DFT results

Pu₄BiP₃ [Pm3̄m, No. 221] by PBEsol -> enthalpy of formation -0.9 eV/atom
YCo₂NiGa₄ [R3̄m, No. 166], -0.5% uniaxial strain along [0001] by PBEsol -> DOS near EF (about ±0.2 eV) 0.575 states/eV per atom, strain energy 0.159 meV per atom, uniaxial stress (tension positive) -0.712 GPa
Fe2CoPd3Ni2 [R3m] by MACE-MPA-0 (machine-learned potential) -> Hill shear modulus 66.20 GPa, E_VRH 175.8 GPa, second-order elastic constant C11 274.0 GPa, second-order elastic constant C12 126.0 GPa, second-order elastic constant C13 106.8 GPa, second-order elastic constant C33 305.1 GPa
Ti₂Ag [Cmmm, No. 65] by vdW-DF-cx -> net magnetization 0.2 μB/atom
SrSiF₆ (strontium silicofluoride) [R3̄, No. 148] by LDA -> calculated Eg^dir 7.956 eV
SnMoS₂Se₂ [Pm, No. 6] by rVV10 -> bulk modulus B0 35 GPa
Y2Ag2ZrSnS8 [C2/m] by HSE06 -> crystal density 4.277 g/cm3, average nearest-neighbour interatomic distance 2.572 Å, a-axis lattice constant 13.35 Å, b lattice parameter 7.927 Å, unit cell dimension c 7.675 Å, conventional unit cell angle β 124.7 degrees
Ti4CoAu [P4/mmm] by SevenNet-0 (machine-learned potential) -> Hill shear modulus 29.42 GPa, E_VRH 82.95 GPa, second-order elastic constant C11 184.2 GPa, second-order elastic constant C12 131.3 GPa, second-order elastic constant C13 143.0 GPa, second-order elastic constant C33 177.2 GPa
Ga₆NP₃As₂ [Pm, No. 6] by LAK (remark: doubtful: the gap is so narrow that the bands may be crossed or inverted) -> calculated energy band gap 0.1 eV
Ba₃ZnO₄ [Amm2, No. 38] by MACE-MPA-0 (machine-learned potential) -> atomic volume 23 Å³/atom
Pb4Mg2Se5Te [P-3m1], -1.2% biaxial strain in the (11-20) plane by r2SCAN -> harmonic average of the effective mass of holes over crystal directions 0.166 m_0, strain energy 2.403 meV per atom, mean biaxial stress (tension positive) -1.189 GPa
Mg₂HgS₂Te [I4̄m2, No. 119] by PET-OMat-S (machine-learned potential) -> lowest zone-center optical phonon frequency (negative if imaginary) 38.33 cm⁻¹
Sr₂MoO₅ [C2, No. 5] by HSE06 -> calculated Eg^dir 4.491 eV
C₄H₆N₂S₂Si [Pmmn, No. 59] by HSE06+D3 -> calculated Eg^dir 4.845 eV
Sr₂Si₃ [Cmcm, No. 63], -2.4% biaxial strain in the (001) plane by r2SCAN -> distance from Si to its farthest first-shell neighbor 2.418 Å, strain component in the direction normal to (001) 1.940 %
MnAu₂Ag₆ [P1̄, No. 2] by MACE-MPA-0 (machine-learned potential) -> atomic volume 18 Å³/atom
In3Ga4P4As3 [R3m], -3% biaxial strain in the (0001) plane by PBEsol -> atomic volume 22 Å³/atom
C₈H₁₈N₂Te₄ [C2/m, No. 12], -0.75% biaxial strain in the (100) plane by r²SCAN+D3(BJ) -> distance from H to its farthest first-shell neighbor 1.096 Å
C₂H₁₈HgN₂O₁₂S₂ [P1̄, No. 2], at 1 GPa by GW (G0W0 from r²SCAN) -> calculated Eg^dir 6.790 eV
La₂YScO₆ [P6̄m2, No. 187], -3% uniaxial strain along [0001] by HSE06 -> atomic volume 19 Å³/atom
LiFeP [P4/nmm, No. 129], at 1.5 GPa by MACE-MPA-0 (machine-learned potential) -> atomic volume 13 Å³/atom
ordered Ga₀.₅Al₀.₅N [P6₃mc, No. 186] by RPA@r²SCAN -> enthalpy of formation -0.8 eV/atom
SrNiAl2 [Cmcm] by LDA (remark: doubtful: it includes the strain energy of another functional's geometry) -> enthalpy of formation -0.4 eV/atom
tetragonal La₂CoO₄ [I4/mmm, No. 139] by PET-OMat-S (machine-learned potential) -> Hill shear modulus 57.22 GPa, E_VRH 143.5 GPa, second-order elastic constant C11 183.5 GPa, second-order elastic constant C12 0.61 GPa, second-order elastic constant C13 81.61 GPa, second-order elastic constant C33 230.5 GPa
Sc₂Rh₄ZnGe [R3̄m, No. 166] by r2SCAN -> enthalpy of formation -0.9 eV/atom
PtTi [P2₁3, No. 198] by PET-OMat-S (machine-learned potential) -> atomic volume 16 Å³/atom [measured: PtTi (Pm-3m): volume = 16.26 Å³/atom (diffraction)]
Te₂O₂SeS [Pm, No. 6], +2% biaxial strain in the (001) plane, other dimensions held by HSE06+D3 -> calculated energy band gap 2.2 eV
SrFe₂Se₆ [P3̄1m, No. 162] by PBEsol+SOC (remark: doubtful: the cell's symmetry or starting geometry may have kept it from a lower structure) -> DOS near EF (about ±0.2 eV) 0.772 states/eV per atom, max. atomic spin moment ms 0.837 μB, maximum absolute m_orb over all atomic sites 0.060 μB
Ba2FeH6 [Fm-3m] by PBE0 -> calculated energy band gap 3.8 eV
FeIr2Zn [P4/mmm] by SOGGA (remark: not the ground state; without LO-TO splitting) -> highest Γ-point phonon frequency 290 cm⁻¹
Mg₃VO₄ [Cmmm, No. 65] by revTPSS -> max. atomic spin moment ms 2.387 μB
MoCr₅AlGa [Pmm2, No. 25], +2.4% biaxial strain in the (001) plane by GAM -> DOS near EF (about ±0.2 eV) 0.679 states/eV per atom